Computed values

| Compound | Space group | System | Theory | Remark | Result | expt. |
|---|---|---|---|---|---|---|
| ZnBF5 | No. 15 | Bi replacing Zn (Bi(Zn)), 1-in-4 replacement | GGA-PBEsol | - | calculated widest gap near the Fermi level 3.554 eV; calculated gap between filled and empty levels 1.140 eV | - |
| NbV3Cu8 | No. 12 | - | PET-OMat-S (machine-learned potential) | - | bulk modulus 160 GPa | - |
| CuAuSn | No. 216 | - | GGA-PBEsol | - | density of states within about 0.4 eV of the Fermi level 0.348 states/eV per atom | - |
| La3SeO3 | R-3 | neutral Se vacancy, 28-atom cell, from the pure elements | HSE | doubtful: it includes the strain energy of another functional's geometry | defect formation energy 4.9 eV | - |
| LaAgGa2Al | I-4m2 | (100) surface, 4.3 Å film | GGA-PBEsol | - | work function 3.9 eV | - |
| Zn4Sb3PI4 | No. 8 | - | PBE0 | - | median energy of the optical transitions 5.524 eV | - |
| Sr2Cu2CoO2S2 | No. 139 | (100) surface plane, 3.8 Å thick layer | GGA-PBEsol | - | net moment 0.3 μB per atom | - |
| Mg6STe5 | No. 12 | - | HSE | - | mean distance from Te to its 6 nearest neighbours 2.950 Å | - |
| Mg3In2Ga | - | (010)-cut slab, thickness ≈ 14 Å, indexed as {110} in the underlying tetragonal cell, Pb substituted for the outermost Ga | GGA-PBEsol | doubtful | density of states within about 0.2 eV of the Fermi level 0.472 states/eV per atom | - |
| Ba2PdPH | No. 11 | - | r²SCAN | - | energy of formation -0.9 eV per atom | - |
| TiCr6P4 | No. 187 | - | GGA-PBEsol | - | bulk modulus 237 GPa | - |
| Ti4Ga2CN | No. 164 | Pb replacing Ti (Pb(Ti)) (next to 3 C), 1-in-16 replacement | r²SCAN | - | density of states within about 0.4 eV of the Fermi level 0.405 states/eV per atom | - |
| Ca2Pt3ZnSi4 | No. 115 | neutral Si self-interstitial (Si(i)), 40 atoms/cell | rev-vdW-DF2 | - | density of states within about 0.4 eV of the Fermi level 0.368 states/eV per atom | - |
| LuHCl | - | sheet | LDA | - | work function 3.5 eV | - |
| Ti3NbCo8 | No. 8 | Ag replacing Ti (Ag(Ti)) (next to 12 Co and 4 Ti), 1-in-9 replacement | GGA-PBEsol | doubtful: it relaxed to a cell whose proportions differ from the given one's by over 8% | density of states within about 0.4 eV of the Fermi level 1.385 states/eV per atom | - |
| La3PSe2 | No. 71 | - | r²SCAN | - | energy of formation -2.2 eV per atom | - |
| CaZnCdTeO6 | No. 146 | - | CAM-B3LYP | - | volume 12 Å³ per atom | - |
| CrAl2 | I41/amd | (001) surface, 11.5 Å film | HISS | - | density of states within about 0.2 eV of the Fermi level 0.286 states/eV per atom; spin polarisation near the Fermi level -40.49 %; largest spin moment on one atom 3.924 μB | - |
| Ag2CdSiTe4 | I-42m | (100) surface, 15.7 Å film | r²SCAN | - | surface energy 0.5 J/m² | - |
| CuIn3 | No. 11 | (110) surface plane, 3.5 Å thick layer | r²SCAN | - | density of states within about 0.2 eV of the Fermi level 0.418 states/eV per atom | - |
| CrHg5O6 | No. 15 | Al replacing Hg (Al(Hg)) (site 1 of 3), 1-in-10 replacement | HSE | - | calculated widest gap near the Fermi level 1.881 eV; calculated gap between filled and empty levels 0.000 eV | - |
| LaCo2BP | No. 107 | neutral B on the P site (B(P)), 25-atom cell, μi = μi(pure element) | WC | doubtful: it includes the strain energy of another functional's geometry | defect formation energy 1.6 eV | - |
| Rh2CoAl4 | No. 123 | Ag replacing Rh (Ag(Rh)) (site 1 of 2), 1-in-8 replacement | GGA-PBEsol | - | substitution energy 2.4 eV | - |
| paratellurite (TeO2) | - | (100) surface plane, 9.7 Å thick layer | HSE | - | calculated band gap 4.1 eV | bulk TeO2 (P41212): band gap = 3.58 eV (powder, 295 K, diffuse reflectance) |